Calculated properties

Calculations on a film, in (0001) orientation, of Pb (about 12 Å thick, with indium in place of the outermost lead) with PW91 yield a computed band gap of 0.00 eV.

Calculations on In2SSe3Zn2 (space group P4/mmm) with DFT (PBEsol) yield a D(E) averaged from about 0.4 eV below to about 0.4 eV above E_F of 0.216 states/eV per atom, a Voigt–Reuss–Hill shear modulus of 34.08 GPa, a Hill-averaged Young's modulus of 88.51 GPa, a max. Γ phonon freq. (computed cell) of 219.5 cm⁻¹, a VRH Poisson's ratio of 0.298 and an aggregate compressional wave velocity V_P of 4.335 km s⁻¹.

Calculations on a NNaO2(110) slab (space group Imm2) (8.9-Å-thick slab) with DFT (r2SCAN) yield a mean nearest-neighbour distance of 1.544 Å, a height difference between the highest and lowest nuclei in the film of 6.860 Å and a shortest interatomic contact of 1.257 Å.

Calculations on GaInSe2 (space group Cm) with DFT (r2SCAN) (remark: doubtful: it includes the strain energy of another functional's geometry) yield a formation energy of -0.66 eV per atom.

Calculations on AlInN8Sc6 (space group Pm) with DFT (PBE) yield an atomic volume of 11.4 A^3/atom.

With SevenNet-l3i5 (machine-learned potential), we obtain for A15 SnTa3 an atomic volume of 18.9 A^3/atom. Experiment gives SnTa3 (Pm-3n) a volume of 18.36 Å³/atom (diffraction).

Calculations on Zn_Be (13-fold site) in Au3Be4Cd (space group R3) (with 6.25% zinc) with PBE+D3(BJ) yield a D(E) averaged from about 0.4 eV below to about 0.4 eV above E_F of 0.192 states/eV per atom.

With DFT (r2SCAN), we obtain for a sheet of ZrTaSnS6 (remark: doubtful: it includes the strain energy of another functional's geometry) a formation energy of -1.13 eV per atom.

With RPBE, we obtain for P_Se in B2CSe (space group R3m) (1 in every 7 substituted) (remark: doubtful) a net μ_spin per cell of 0.308 μB and a maximum local spin moment of 0.029 μB.

With HSE06@PBE, we obtain for an AsGa4PSb2(010) slab (space group Cm) (8.3-Å-thick slab) an electron affinity of 3.75 eV.

Calculations on Mo4S3Se4Te (space group Pm) with HSE06@PBE yield a computed largest eigenvalue gap in the neighborhood of the Fermi level of 1.163 eV and a computed energy separation between the highest filled and lowest empty states of 1.163 eV.

Calculations on a HfSiTa(110) slab (space group Fmmm) (8.9-Å-thick slab) with DFT (PBE) yield a mean nearest-neighbour distance of 2.654 Å, a height difference between the highest and lowest nuclei in the film of 7.672 Å and a shortest interatomic contact of 2.542 Å.

Calculations on S_N (next to 3 Al and 3 Sc) in AlN2Sc (space group C2/m) (1 in every 24 substituted) with DFT (PBEsol) yield a lattice parameter a of 10.11 Å, a unit cell dimension b of 3.044 Å, a c-axis length of 5.302 Å, an average bond length at the dopant site (6 nearest neighbors) of 2.352 Å and a volume change per atom of 2.352 %.

With DFT (PBE), we obtain for hcp Pd (space group P63/mmc) an atomic volume of 15.4 A^3/atom. As measured, Pd (Fm-3m) has a volume of 14.71 Å³/atom (diffraction).

Calculations on GeSi (space group Cmc2_1) with DFT (LDA) yield a max. Γ phonon freq. (computed cell) of 413.0 cm⁻¹ and a mixing energy relative to Ge and Si in the P63/mmc structure of 19.84 meV/atom.

With DFT (PBE), we obtain for the (10-10) surface of LiCl (space group P63mc) (3.4 Å film) an electron affinity of 1.61 eV.

Calculations on a CsCl-type AlNi(110) slab (16.4-Å-thick slab) with DFT (r2SCAN) yield a D(E) averaged from about 0.2 eV below to about 0.2 eV above E_F of 0.448 states/eV per atom.

With DFT (PBE), we obtain for a Si2VZr(100) slab (space group Pmn2_1) (3.7-Å-thick slab) a D(E) averaged from about 0.2 eV below to about 0.2 eV above E_F of 0.841 states/eV per atom.

With DFT (r2SCAN), we obtain for a freestanding sheet of 2H-S2Ta (thickness of 2 layers) an E_vac − E_F of 6.09 eV. As measured, S2Ta (P63/mmc) has a work function of 5.6 eV.

Calculations on Ge2MoSi4W2 (space group Imm2) with SevenNet-l3i5 (machine-learned potential) yield a Voigt–Reuss–Hill shear modulus of 94.41 GPa, a Hill-averaged Young's modulus of 247.5 GPa, a VRH Poisson's ratio of 0.311, an aggregate compressional wave velocity V_P of 6.069 km s⁻¹, a speed of sound (shear waves, polycrystal) of 3.181 km s⁻¹ and a Debye temperature derived from elastic moduli of 436.8 K.

Calculations on Ga2In4SSe5 (space group Cm) with HSE06@PBE yield a computed band gap of 1.13 eV.

Calculations on a GeRu2Si(001) slab (space group P2_1) (14.3-Å-thick slab) with DFT (LDA) yield an E_vac − E_F of 4.85 eV.

With DFT (PBEsol), we obtain for neutral As_i in As2Cd (space group I4_122) (arsenic-rich, 24 atoms/cell) a ΔE_f of 1.59 eV.

Calculations on Ir3O8Sr2 (space group R-3m) with optB86b-vdW (remark: doubtful: it includes the strain energy of another functional's geometry) yield a formation energy of -1.60 eV per atom.